DFT results

Rb2InSnBr5 in Cmc21 by r2SCAN+rVV10 => volume per atom 35.5 Å^3/atom
Re2RuBa4O12 in R-3m by DFT-r2SCAN => volume per atom 13.7 Å^3/atom
NiY4Sb in P21/m by DFT-r2SCAN => volume per atom 27.0 Å^3/atom
SrBa2O3 in Fddd by DFT-r2SCAN => volume per atom 19.9 Å^3/atom
TiMn6O12 in P-1 by r2SCAN+U => volume per atom 10.1 Å^3/atom
Ga2MoHf in Pnma by DFT-r2SCAN => volume per atom 16.7 Å^3/atom
Ga8In3Sr3 in Immm by DFT-r2SCAN => volume per atom 23.1 Å^3/atom
Mo4Nb5Ti2 in C2/m by DFT-r2SCAN => volume per atom 16.8 Å^3/atom
Na3TlCl6 in P-31c by r2SCAN+rVV10 => volume per atom 25.4 Å^3/atom
FeSe2 in Cmce by r2SCAN+rVV10 => volume per atom 19.8 Å^3/atom [lab value: FeSe2 (Pnnm): volume 16.58 Å³/atom (diffraction)]
RaWP2O8 in C2/m by r2SCAN+U => volume per atom 14.7 Å^3/atom
GaPt2Ca2 in C2/c by DFT-r2SCAN => volume per atom 21.1 Å^3/atom
FePtCl6·6H2O in P-1 by r2SCAN+U+rVV10 => volume per atom 12.5 Å^3/atom [lab value: FeH12PtCl6O6 (R-3): volume 13.31 Å³/atom (293 K, diffraction)]
AlAu7Ba2 in P-4m2 by DFT-r2SCAN => volume per atom 24.2 Å^3/atom
CoSr2SbN in P4/mmm by DFT-r2SCAN => volume per atom 23.1 Å^3/atom
CrHfN2 in I41/amd by DFT-r2SCAN => volume per atom 10.6 Å^3/atom